DFT-PBE predicts that In4PAsSb2 in No. 160 (+1% biaxial strain in the (0001) plane) has an atomic volume of 33.1 A^3/atom.
DFT-PBEsol predicts that Zr4VC5 in No. 166 has an atomic volume of 11.9 A^3/atom.
rev-vdW-DF2 gives WMoSTe3 in No. 156 (+2.4% biaxial strain in the (0001) plane) an atomic volume of 24.1 A^3/atom.
PET-OMat-S (machine-learned potential) predicts that PdNiSi2 in No. 11 (+4.5% biaxial strain in the (001) plane) has an atomic volume of 14.1 A^3/atom.
DFT-PBE predicts that TaRuCoIn in No. 99 has an atomic volume of 15.7 A^3/atom.
DFT-PBEsol predicts that SrLa2P2Cl2 in Cc has an atomic volume of 25.6 A^3/atom.
As measured, NaCl (Fm-3m) has a volume of 22.19 Å³/atom (diffraction). PBE+SOC gives NaCl an atomic volume of 23.3 A^3/atom.
PET-MAD-S 1.6 (machine-learned potential) gives YH2F in No. 123 (at 6 GPa) an atomic volume of 17.6 A^3/atom.
PBE+D3(BJ) predicts that Sn2S3Se in No. 156 has an atomic volume of 23.3 A^3/atom.
SevenNet-l3i5 (machine-learned potential) predicts that Au3Ag2In2Sb3 in Pm (remark: doubtful: it relaxed to a cell whose proportions differ from the given one's by over 8%) has an atomic volume of 23.8 A^3/atom.
DFT-PBE gives YLuTa2O8 in P2 (+3% uniaxial strain along [100]) an atomic volume of 12.5 A^3/atom.
DFT-r2SCAN predicts that Zr2CP in No. 123 has an atomic volume of 15.9 A^3/atom.
When Si3N4 (P63/m) at ambient pressure is measured, the volume is 10.40 Å³/atom (295 K, diffraction). DFT-PBE predicts that willemite-II Si3N4 in I-43d (at 10 GPa) has an atomic volume of 9.4 A^3/atom.
DFT-PBE predicts that Ge3Sc2Se3Te3 in No. 12 (-0.8% uniaxial strain along [001]) has an atomic volume of 26.2 A^3/atom.
When VN (Fm-3m) is measured, the volume is 8.77 Å³/atom (diffraction). PET-OMat-S (machine-learned potential) gives VN in No. 194 an atomic volume of 8.6 A^3/atom.
DFT-r2SCAN gives YScSi in No. 139 an atomic volume of 22.9 A^3/atom.